Within r2SCAN, FeS (P-6m2) (remark: not the ground state) is found to have a density of states within about 0.2 eV of the Fermi energy of 0.416 states/eV per atom, a mean carrier speed at the Fermi energy of 2.536 10⁵ m/s, a spin polarisation in the vicinity of the Fermi level of -13.44 % and a highest spin moment of any atom of 3.502 Bohr magnetons. Measurements on FeS (P-62c) find an ordered moment of 3.21 μB (for Fe).

Within LDA (VWN), Hf₃Fe (Cmcm, orthorhombic) is found to have a density of states within about 0.2 eV of the Fermi energy of 1.115 states/eV per atom.

Within HSE06, Zr₃Cu₄SiGe (P6̄, hexagonal) is found to have a density of states within about 0.2 eV of the Fermi energy of 0.266 states/eV per atom.

Within LDA, MnNF (Pmn2₁, orthorhombic) (at a pressure of 2 GPa) is found to have a density of states within about 0.2 eV of the Fermi energy of 0.510 states/eV per atom and a highest spin moment of any atom of 1.800 Bohr magnetons.

platinum(II) sulfide (Fm3̄m, cubic) was studied in PBEsol, where its density of states within about 0.2 eV of the Fermi energy equals 0.470 states/eV per atom, its mean carrier speed at the Fermi energy equals 10.74 10⁵ m/s and its energy relative to the P42/mmc phase equals 411.6 meV per atom.

Within HSE06, InGaAs₂ (Cmmm, orthorhombic) (using the InGaSb₂ cell parameters) (remark: doubtful: a control may not isolate what it is meant to, or may not be quite as described) is found to have a density of states within about 0.2 eV of the Fermi energy of 0.461 states/eV per atom.

Within rev-vdW-DF2, HfPt2S2Se4 (P-3m1) is found to have a density of states within about 0.2 eV of the Fermi energy of 0.134 states/eV per atom.

Within PBEsol, V₂Cr₃Fe (R3̄m, rhombohedral) is found to have a density of states within about 0.2 eV of the Fermi energy of 1.624 states/eV per atom.

Within MVS, CoPd₂CuSn₄ (P3m1, trigonal) is found to have a density of states within about 0.2 eV of the Fermi energy of 0.542 states/eV per atom.

Within HSE06, Zr₂Pb (I4/mcm, tetragonal) is found to have a density of states within about 0.2 eV of the Fermi energy of 0.294 states/eV per atom.

Within HSE12, NbRu2Zn (Fm-3m) is found to have a density of states within about 0.2 eV of the Fermi energy of 0.509 states/eV per atom and a mean carrier speed at the Fermi energy of 5.791 10⁵ m/s.

Within optB88-vdW, W2AlC (P63/mmc) is found to have a density of states within about 0.2 eV of the Fermi energy of 0.651 states/eV per atom.

Within r2SCAN, Mn₈Ge (I4/mmm, tetragonal) is found to have a density of states within about 0.2 eV of the Fermi energy of 1.077 states/eV per atom.

Within PBEsol, PtNi6Au (P4/mmm) (-0.75% biaxial strain in the (001) plane) is found to have a density of states within about 0.2 eV of the Fermi energy of 1.591 states/eV per atom, a spin polarisation in the vicinity of the Fermi level of -71.89 %, a highest spin moment of any atom of 0.601 Bohr magnetons, an E(ε) − E(0) of 1.252 meV per atom and an average in-plane stress (σ_xx + σ_yy)/2 (tensile > 0) of -2.030 GPa.

Within r2SCAN, PtPdLiGa (P4mm, tetragonal) is found to have a density of states within about 0.2 eV of the Fermi energy of 0.264 states/eV per atom and a mean carrier speed at the Fermi energy of 7.296 10⁵ m/s.

Within HSE06, TiTaIrNi₅ (Pmm2, orthorhombic) (biaxially strained by -1% in the (010) plane) is found to have a density of states within about 0.2 eV of the Fermi energy of 0.218 states/eV per atom, an E(ε) − E(0) of 3.009 meV per atom and an average in-plane stress (σ_xx + σ_yy)/2 (tensile > 0) of -4.141 GPa.